Calculations on GaAlY2O6 in P21/c, #14 with r²SCAN yield a volume of 10.6 Å³ per atom.

With r²SCAN, we obtain for Ni3Sn4 in C2/m a volume of 17.7 Å³ per atom. Experimentally, it has a volume of 17.86 Å³/atom (diffraction).

Calculations on Sn2CuIn in P4/mmm with vdW-DF-cx yield a volume of 22.7 Å³ per atom.

With r²SCAN, we obtain for BSb in R-3m, #166 a volume of 18.6 Å³ per atom.

With r2SCAN+SOC, we obtain for TiNb2Ta2N5 in P3m1 a volume of 10.6 Å³ per atom.

With PET-OMAD-S (machine-learned potential), we obtain for Zn2Cd2CaSe5 in R3m, #160 a volume of 26.8 Å³ per atom.

With r²SCAN, we obtain for ZnAgPO4 in I-4, #82 a volume of 14.2 Å³ per atom. In experiments on ZnAgPO4 (P21/c), the volume is 14.08 Å³/atom (296 K, diffraction).

With GGA-PBEsol, we obtain for MoV3 in Fm-3m, #225 a volume of 13.5 Å³ per atom.

Calculations on GaIn5AsPSb4 in Cm, #8 with PET-MAD-S 1.6 (machine-learned potential) yield a volume of 31.1 Å³ per atom.

With OFR2, we obtain for Na2O in P42/mnm a volume of 16.1 Å³ per atom. Experiment gives Na2O (Fm-3m) a volume of 14.25 Å³/atom (diffraction).

With rVV10, we obtain for HfCuLiBr6 in R3, #146 a volume of 27.2 Å³ per atom.

With DFT-LDA, we obtain for KZn2BO3Cl2 in R32 a volume of 19.3 Å³ per atom.

Calculations on MgBaTeSe in Pm, #6 with SevenNet-l3i5 (machine-learned potential) yield a volume of 32.4 Å³ per atom.

With Stillinger-Weber (force field), we obtain for zinc-blende ZnTe (under 2 GPa) a volume of 27.4 Å³ per atom. Measurements on ZnTe (F-43m) at ambient pressure find a volume of 28.08 Å³/atom (diffraction).

Calculations on ZnBe3Se4 in P-43m, #215 with r²SCAN yield a volume of 18.6 Å³ per atom.

Calculations on MgCaBa in I4mm, #107 with WC (remark: doubtful: it relaxed to a cell whose proportions differ from the given one's by over 8%) yield a volume of 38.1 Å³ per atom.

Calculations on SnGa2Te in I-42d, #122 with GGA-PBEsol yield a volume of 29.6 Å³ per atom.

Calculations on In5P2As2Sb in Cm (-0.8% uniaxial strain along [100]) with r²SCAN yield a volume of 28.4 Å³ per atom.

Calculations on Ni4Ti2ZrHfGe4 in Pm, #6 with r²SCAN yield a volume of 15.7 Å³ per atom.

With MACE-MPA-0 (machine-learned potential), we obtain for Ga3In2P3TeSe2 in Pmm2, #25 a volume of 25.9 Å³ per atom.

With r2SCAN+SOC, we obtain for CuAlSnS4 in I-4 a volume of 21.9 Å³ per atom.

With GGA-PBEsol, we obtain for LaInSi2 in P-3m1 (-4.5% biaxial strain in the (11-20) plane) a volume of 21.9 Å³ per atom.

With HISS+SOC, we obtain for Ta in Im-3m, #229 (-1.2% strain applied along the [111] axis) a volume of 18.0 Å³ per atom. As measured, unstrained Ta (Im-3m) has a volume of 18.06 Å³/atom (diffraction).

Calculations on Pb4GeSn3 in P2 with r²SCAN yield a volume of 36.9 Å³ per atom.